Simulation summary

| formula | symmetry | method | remark | result | measured |
|---|---|---|---|---|---|
| MoNTi | P4/nmm | MS-B86bl | - | formation energy from the elements -0.99 eV per atom | - |
| SrPt3P | P4mm | HSE06 | - | C33 224.7 GPa; C44 63.68 GPa; Poisson's ratio from the Hill-averaged bulk and shear moduli 0.420; isotropic aggregate V_P 3.578 km s⁻¹; transverse sound velocity v_t of the polycrystalline aggregate 1.326 km s⁻¹; Debye temperature from elastic wave velocities 170.1 K | SrPt3P (tetragonal distorted antiperovskite (antipolar), P4/nmm): Debye temperature 190 K (ceramic, calorimetric, specific heat in 9 T field) |
| rock salt titanium(III) nitride | - | r2SCAN | - | lattice parameter along the a axis 4.232 Å; ρ 5.420 g/cm³; average nearest-neighbor distance ⟨d_NN⟩ 2.116 Å; shortest N–neighbor distance in the first coordination shell 2.116 Å; distance from N to its farthest first-shell neighbor 2.116 Å | a = 4.24 Å (fcc, bulk), density 5.3 g/cm³ |
| B2HfPt2 | I4/mmm | PBEsol | without LO-TO splitting | highest-frequency Γ mode without LO–TO splitting 865 1/cm | - |
| Ga5InSb6 | Pmm2 | B3PW91 | - | calculated direct band gap 0.764 eV | - |
| BrCs4IO | I4mm | HSE06 | - | atomic volume 46.4 Å3/atom | - |
| silicon(IV) selenide (SiSe2) | P6322 | PBEsol | - | lowest ω_opt(Γ) (< 0 if imaginary) -136.0 1/cm | - |
| Al4Pt | R-3m | r2SCAN | - | atomic volume 15.6 Å3/atom | - |